DFT results

CuCoTe4 (P2_1/c, monoclinic) / PBEsol / minimum distance between any two atoms 2.526 Å
KCNS (Pbcm), (010) surface, 9.9 Å film / PBE / electron affinity (EA) 1.7 eV
1T-ferrous chloride, two-dimensional structure, 1 monolayer / rev-vdW-DF2 / cleaving energy 0.2 J m-2
cesium hexafluoronickelate(IV) (Cs2NiF6) (Fm-3m, cubic), (110) surface, 6.2 Å thick film / PBEsol / VBM depth below vacuum 7.3 eV
K2SbNbO6 (Pmm2, orthorhombic), neutral O monovacancy (VO) (site 5 of 5), supercell of 40 atoms / r²SCAN+rVV10 / calculated widest DOS gap near the Fermi level E_F 0.282 eV / calculated HOMO-LUMO gap 0.178 eV
MoNbSe4 (P-6m2, hexagonal), neutral Nb antisite on the Mo site (NbMo), 24-atom supercell, elemental reference states / PBE+rVV10L (remark: doubtful: it includes the strain energy of another functional's geometry) / E_f -0.5 eV
titanium monosilicide (TiSi) (Cmmm, orthorhombic), (010) surface, 8.4 Å thick film / PBE / WF 3.6 eV
VTiSi4 (P2_1/m, monoclinic) / PET-OMat-S (machine-learned potential) / mean atomic volume 14 Å³/atom
clinopyroxene CoCaSi2O6 / r²SCAN / largest on-site spin moment 2.646 μ_B [expt.: ordered moment 3.3 μB (for Co, neutron powder diffraction)]
Al2PSb (P3m1, trigonal) / PBEsol / elastic modulus C44 26.90 GPa
cubic strontium fluoride, (111) surface, 13.3 Å thick film / WC (remark: doubtful: it includes the strain energy of another functional's geometry) / specific surface energy 0.4 J m-2 [expt.: surface energy 0.356 J/m² (single crystal, (111) face, cleavage)]
SnTiS4 (P2/m, monoclinic) / PBE+D3(BJ) / unit-cell edge length a 5.588 Å / b-axis lattice constant 3.524 Å / cell parameter along the c axis 6.246 Å / mass density 3.981 g/cm^3 / nearest-neighbor distance averaged over all atoms 2.467 Å / β (conventional cell) 91.22 deg
Y2Mn2O7 (Fd-3m), neutral Mn vacancy, 44-atom cell / vdW-DF-cx / total spin magnetic moment of the cell 17 μ_B / largest on-site spin moment 2.611 μ_B
gamma-yttrium pyrosilicate (P2_1/c, monoclinic), (010) surface, 16.2 Å thick film / PBE / VBM depth below vacuum 6.5 eV
Al5Cu4Au (Cm, monoclinic), (010) surface, 6.2 Å thick film / BLYP / WF 4.1 eV
Bi3Al2Ga (Imm2, orthorhombic), (010) surface, 6.7 Å thick film / PBEsol / WF 4.4 eV
CuNiCo (P3m1, trigonal), neutral Ni monovacancy (VNi), supercell of 27 atoms / rSCAN / DOS near E_F (about ±0.4 eV) 0.880 states/eV per atom / spin polarisation of the electronic states near the Fermi level -66.26 % / total spin magnetic moment of the cell 22.28 μ_B / largest on-site spin moment 2.011 μ_B
W4RbCsO12 (F-43m, cubic) / PBEsol / mass density 6.892 g/cm^3 / nearest-neighbor distance averaged over all atoms 2.077 Å / unit-cell edge length a 10.34 Å / mean interatomic distance between cesium and its 6 nearest neighbouring atoms 3.257 Å / mean interatomic distance between rubidium and its 6 nearest neighbouring atoms 3.248 Å
ZnAgLaAs2 (P3m1, trigonal), Au incorporated on the Ag sublattice (AuAg), sublattice concentration 1/6 / PBEsol / energy of substitution 0.0 eV
HgTe (F-43m) / PBE+D3 (remark: doubtful) / polycrystalline longitudinal sound velocity 2.595 km s⁻¹ / transverse elastic wave velocity in the polycrystal 1.102 km s⁻¹ / Debye temperature from elastic wave velocities 112.6 K [expt.: longitudinal speed of sound 2.76 km/s (298 K), Debye temperature 148 K (zincblende, calorimetric, low-temperature limit)]
KBiS2 (R-3m), (11-20) surface, 10.2 Å film / PBE0@PBE / calculated band gap 2.5 eV [expt.: KBiS2 (R-3m): optical gap 1.55 eV (at room temperature, by diffuse reflectance, on a powder)]
SrZrO3 (P4/mbm) / TPSS / calculated band gap 3.5 eV
PtIr (R-3m, rhombohedral), neutral Pt monovacancy (VPt), 32-atom cell, Pt-rich growth conditions / MACE-MPA-0 (machine-learned potential) / E_f 1.0 eV
Ti2RbCP (P4mm, tetragonal) / PBEsol (remark: doubtful) / elastic modulus C11 130.8 GPa / elastic modulus C12 66.58 GPa / elastic modulus C13 16.03 GPa / elastic modulus C33 58.78 GPa / elastic modulus C44 0.15 GPa